Computed values

Ba2CaGe2N2 [P21/m]; r2SCAN meta-GGA; E_form: -0.79 eV atom⁻¹
Pb3As2 [R-3m]; r2SCAN+rVV10; net magnetic moment μ: 0.00 μ_B/atom
Fe2CoB2(201) surface [P4/mbm]; r2SCAN meta-GGA; workfunction: 5.09 eV
Ti3PbO [Cmcm]; revTPSS; net magnetic moment μ: 0.00 μ_B/atom
In2AlP3 [Imm2], temperature: 300; Boltzmann equation in r2SCAN; average lattice thermal conductivity at 300 K (r2SCAN): 33.38 W/mK; lowest directional κL at 300 K (r2SCAN, phonon BTE): 29.82 W/mK; ratio of maximum to minimum directional lattice thermal conductivity at 300 K from the Boltzmann transport equation with the r2SCAN functional: 1.34; mean relative phonon linewidth at 300 K (BTE, r2SCAN): 0.55 %; fraction of the phonon thermal conductivity carried by interband tunneling at 300 K (r2SCAN BTE): 0.14 %
Bi2WO6 [Aea2], gap: HSE06, wavelength: 532, pitch: 239, height: 266; Meep, on r2SCAN with the gap of HSE06; efficiency η of a metalens zone (λ = 532 nm): 54 %
TaNb2B2 [P4/mbm]; the Boltzmann equation for a metal (r2SCAN, scaled by Ziman's formula, with PBEsol's spin-orbit correction); r2SCAN Ziman electron-phonon resistivity at 77 K, SOC-corrected where applicable: 0.77 μΩ cm
KCo2N2 [I4/mcm]; DFT-LDA; E_form: -0.25 eV atom⁻¹
MnSb2 [I4/mcm]; r2SCAN meta-GGA; E_form: 0.00 eV atom⁻¹
La2CuO4 [Cmce]; r2SCAN+U; modulus of rigidity (G): 65 GPa; modulus of elasticity: 169 GPa [experimental value: shear modulus = 62.92 GPa (ceramic, corrected to zero porosity), Young's modulus = 152 GPa (ceramic, corrected to zero porosity)]
La2Zr2O7 pyrochlore; HSEsol; V/N: 13.9 Å³ per atom [experimental value: volume = 14.35 Å³/atom (diffraction)]
Y2SnSe [I41/amd], temperature: 300, mass of: Se, mass: 32.0; Boltzmann equation in r2SCAN, with Se's mass set to 32 (remark: without scattering by electrons; metallic, and in good metals electrons carry most of the heat; the lattice part leaves out scattering by electrons, so may be too high); r2SCAN lattice thermal conductivity κ_lat in the b direction at 300 K from the Boltzmann transport equation with one element's mass altered: 12.64 W/mK; c-axis lattice thermal conductivity at 300 K from the Boltzmann transport equation in r2SCAN with the atomic mass of one element altered: 7.96 W/mK
GaTa3O9 [Pmc21], (110) surface; r2SCAN meta-GGA; surface energy: 0.94 J/m²
Zr3NiO [Cmcm]; r2SCAN meta-GGA; V/N: 16.0 Å³ per atom
Y2MoTe3O12 [Pnma]; r2SCAN+rVV10, without spin-orbit coupling, over all directions; effective mass of electrons: 2.22 mₑ
ScInO3 [P63/mmc]; r2SCAN meta-GGA; density: 5.34 g/cm3; cohesive energy: 5.68 eV atom⁻¹